Computed values

At the PBEsol level, Hf3Mo3GeAs2 (space group P-62m) shows an average volume per atom of 16.6 Å3/atom.
According to r2SCAN+rVV10, orthorhombic Bi3Ba2K3 (space group #69) has an average volume per atom of 42.9 Å3/atom.
At the r2SCAN level, PdZrSe2 (space group P3m1) shows an average volume per atom of 22.2 Å3/atom.
According to r2SCAN+rVV10, hexagonal CaLiAs (space group #194) has an average volume per atom of 20.4 Å3/atom.
At the HSE06 level, BeGeN2 (space group Pmc21) shows an average volume per atom of 9.1 Å3/atom.
According to r2SCAN, tetragonal Ru2YbSiP (space group #107) has an average volume per atom of 15.9 Å3/atom.
At the r2SCAN level, Ca2AuN (space group Cmcm) shows an average volume per atom of 19.6 Å3/atom. Measurements on it find a volume of 19.89 Å³/atom (diffraction).
According to r2SCAN+D4, monoclinic LiI3 (space group #5) has an average volume per atom of 38.5 Å3/atom.
At the r2SCAN+rVV10 level, tetragonal InLiI (space group #139) shows an average volume per atom of 27.8 Å3/atom.
At the r2SCAN+rVV10 level, tetragonal ThGeTe (space group #139) shows an average volume per atom of 27.1 Å3/atom.
At the r2SCAN level, CsCl-type MgY shows an average volume per atom of 27.8 Å3/atom. In experiments on it, the volume is 27.65 Å³/atom (diffraction).
At the r2SCAN level, LiBe2AlS4 (space group I-4) shows an average volume per atom of 16.7 Å3/atom.